First-principles data

rock-salt scandium monosulfide
functional: PET-MAD-S 1.6 (machine-learned potential)
atomic volume: 17.7 Å3/atom
measured: volume 17.23 Å³/atom (diffraction)

CoZnTi2O6 [P1]
functional: PBE+U
atomic volume: 10.6 Å3/atom